Formula  Symmetry  Case  Method  Volume [Å³/atom]  measured
V₂NiS₄  P3̄m1, no. 164  -  r²SCAN+U+rVV10  16.3  -
Dy2Au3Ga5  Ibam  -  r2SCAN meta-GGA  19.2  -
PbTe₈Se₇O₃₂  P1, no. 1  -  r²SCANh  16.1  -
BiLiS₂  R3̄m, no. 166  spin-unpolarized  r2SCAN meta-GGA  21.5  -
Ti₆ZnN₄  Cmcm, no. 63  -  revTPSS  11.2  -
Cr₅Ba₅O₁₄  P3̄m1, no. 164  -  r2SCAN meta-GGA  14.2  -
Zr₆Hf₃O  Cmc2₁, no. 36  -  r2SCAN meta-GGA  21.1  -
GaY₃O  Cmcm, no. 63  -  r²SCAN+rVV10  20.9  -
Co₆Fe₅Si  Immm, no. 71  -  r2SCAN meta-GGA  11.3  -
Pr2Mo3O12  C2/c  -  r2SCAN meta-GGA  14.8  -
CdHg₃Te₄  P4̄3m, no. 215  -  r2SCAN meta-GGA  35.4  -
Gd2W3O12  C2/c  -  r2SCAN meta-GGA  13.9  -
MgSrBaTeO₆  F4̄3m, no. 216  -  HSE06 hybrid DFT  12.9  -
Ag8Cd3Zn12Ga8SnS32  P1  -  r²SCANh  21.4  -
PdBa₃As₂  Pnma, no. 62  -  r2SCAN meta-GGA  32.0  -
Ti2CS  P63/mmc  -  r²SCAN+rVV10  12.4  volume 12.49 Å³/atom (diffraction)